Simulation summary

## In4N2PSb (Cm), +1% biaxial strain in the (001) plane
PET-OMat-S (machine-learned potential) results
atomic volume: 23.0 Å³ per atom

## Mg2ZnO3 (P-3m1, trigonal)
DFT-PBE results
directional harmonic mean hole mass ⟨1/mh*⟩⁻¹: 1.076 m₀

## FeBC (P63mc, hexagonal)
r2SCAN+rVV10 results
N(E) within ~0.2 eV of EF: 0.171 states/eV per atom
spin polarization near the Fermi level: -48.23 %
maximum site-projected spin moment: 2.904 Bohr magnetons

## Ni5Ga3 (Cmmm), -2% uniaxial strain along [001]
DFT-PBEsol results
maximum first-shell bond length around nickel: 2.601 Å
average Poisson strain: 0.779 %

## layered α-LiAlO2, under biaxial strain of -2.4% in the (0001) plane
DFT-PBE results
atomic volume: 7.9 Å³ per atom
lab value: unstrained LiAlO2 (P41212): volume 10.52 Å³/atom (diffraction)

## SnWS5 (C2, monoclinic), under +3% shear between [010] and [100]
HSE06@PBE results
remark: doubtful: the cells may differ in a second way, such as a distortion that only some of them made, so their differences needn't come from the stated change
calculated minimum vertical band gap: 1.139 eV

## ZrSiC2 (P3m1, trigonal), ordered P3m1 structure with 38% unlike-atom pairs
DFT-PBEsol results
mass per unit volume: 4.518 g/cm3
average nearest-neighbor distance: 1.972 Å
unit cell dimension a: 3.315 Å
lattice constant c: 22.14 Å

## Ag3In4Sb (Pm), +1.5% shear strain between [100] and [010]
DFT-PBEsol results
N(E) within ~0.2 eV of EF: 0.367 states/eV per atom
E_strain: 0.220 meV atom⁻¹
shearing stress: 0.212 GPa

## fcc Ge, at p = 1.5 GPa
DFT (LDA) results
N(E) within ~0.4 eV of EF: 0.435 states/eV per atom
ΔH relative to the diamond-cubic phase: 250.8 meV atom⁻¹

## LuBi2O4Cl (P4/mmm), -1.5% biaxial strain in the (001) plane, other dimensions held
PET-OMat-S+D3(BJ) (machine-learned potential) results
E_strain: 6.555 meV atom⁻¹
average in-plane stress (σxx + σyy)/2 (tensile > 0): -4.479 GPa

## Zn5Se4Te (I-4m2, tetragonal)
DFT-r2SCAN results
mass per unit volume: 5.367 g/cm3
average nearest-neighbor distance: 2.480 Å
unit cell dimension a: 4.077 Å
lattice constant c: 28.68 Å
mean distance d_avg of the 4 nearest atoms from the Zn site: 2.493 Å

## ZrVSiGe (Pmm2, orthorhombic)
revTPSS results
N(E) within ~0.2 eV of EF: 0.514 states/eV per atom

## Ru5Pt3 (P-6m2, hexagonal), (0001) biaxial strain, ε∥ = +2%, ε⊥ = 0
DFT-PBEsol results
N(E) within ~0.2 eV of EF: 1.168 states/eV per atom
E_strain: 24.44 meV atom⁻¹
average in-plane stress (σxx + σyy)/2 (tensile > 0): 13.29 GPa

## MoSi2C3 (P63mc, hexagonal)
PET-OMat-S (machine-learned potential) results
atomic volume: 11.2 Å³ per atom

## cubic perovskite BaTiO3
DFT-PBE results
mass per unit volume: 5.964 g/cm3
average nearest-neighbor distance: 2.176 Å
unit cell dimension a: 4.019 Å
mean distance d_avg of the 12 nearest atoms from the Ba site: 2.842 Å
lab value: density 6.017 g/cm³ (cubic, above 393 K), a = 4.082 Å (diffraction)

## LiBH8O7 (P-1)
PBE+D3(BJ) results
mass per unit volume: 1.779 g/cm3
average nearest-neighbor distance: 1.139 Å
unit cell dimension a: 6.346 Å
unit cell dimension b: 6.811 Å
lattice constant c: 7.079 Å
average first-shell bond length around the Li site: 2.258 Å

## AgAuO (Cmme, orthorhombic), +0.8% [100] uniaxial strain
DFT-PBEsol results
calculated band gap Eg: 0.41 eV

## Cu4SiCO6 (C2)
WC results
calculated band gap Eg: 1.54 eV

## orthorhombic FeS2, under biaxial strain of +2% in the (001) plane
DFT-PBE results
E_strain: 10.54 meV atom⁻¹
average in-plane stress (σxx + σyy)/2 (tensile > 0): 6.160 GPa

## TaAl (Cmmm)
PET-MAD-S 1.6 (machine-learned potential) results
atomic volume: 16.4 Å³ per atom

## MnZnS2 (Cm, monoclinic), (001) biaxial strain, ε∥ = +1.5%, ε⊥ = 0
DFT-PBE results
maximum site-projected spin moment: 4.196 Bohr magnetons

## Cd7Sb (P4/mmm, tetragonal)
DFT-r2SCAN results
atomic volume: 22.9 Å³ per atom

## Zr2Se3S3, freestanding sheet, under an in-plane biaxial strain of +2%
DFT (LDA) results
remark: doubtful
electron affinity (EA): 4.90 eV

## La2SnN2S2 (P-6m2, hexagonal)
PET-OMAD-S (machine-learned potential) results
E_form: -0.83 eV atom⁻¹